| Compound | Space group | Case | Functional | Remark | Result | expt. |
|---|---|---|---|---|---|---|
| HoAgSe2 | I41/amd | - | GGA-PBEsol | - | highest spin magnetic moment among all atomic sites 3.658 μ_B | - |
| EuNi2Ge2 | I4/mmm | - | revPBE | - | highest spin magnetic moment among all atomic sites 6.617 μ_B | - |
| Ba2In2MnO6 | I4/mmm | - | GGA-PBEsol | - | highest spin magnetic moment among all atomic sites 3.594 μ_B | - |
| PbMn3O7 | P21/m | - | r²SCAN | - | highest spin magnetic moment among all atomic sites 3.130 μ_B | - |
| RbFeMo2O8 | P-3m1 | -1.5% uniaxial strain along [1-100] | LDA | - | highest spin magnetic moment among all atomic sites 0.884 μ_B; E_strained − E_unstrained 1.065 meV/atom; σ (uniaxial, tension positive) -1.529 GPa | unstrained RbFeMo2O8 (P-3): ordered moment = 3.9 μB (for Fe, 2 K, neutron diffraction) |
| FeCuIr4Se8 | F-43m | +1% uniaxial strain along [001] | HSE | not the ground state | highest spin magnetic moment among all atomic sites 3.708 μ_B | - |
| Cs2OsBr6 | Fm-3m | - | r²SCAN | - | highest spin magnetic moment among all atomic sites 1.261 μ_B | - |
| perovskite InCrO3 | - | - | r²SCAN | - | highest spin magnetic moment among all atomic sites 2.840 μ_B | ordered moment = 2.5 μB (for Cr, at 1.5 K, by neutron diffraction, on a polycrystal) |
| CuGe2Zn3O6 | P4mm | on the lattice of CuGe2Sn3O6 | rSCAN | - | highest spin magnetic moment among all atomic sites 0.000 μ_B | - |
| Ca2Mg2MnO5 | R-3m | - | PBE+U | - | highest spin magnetic moment among all atomic sites 4.590 μ_B | - |
| MnSeO5 | C2/c | - | PBE+U | - | highest spin magnetic moment among all atomic sites 3.520 μ_B | - |
| AgCrS2 | R3m | - | r²SCAN | - | highest spin magnetic moment among all atomic sites 2.763 μ_B | ordered moment = 2.66 μB (for Cr, 1.5 K, neutron powder diffraction) |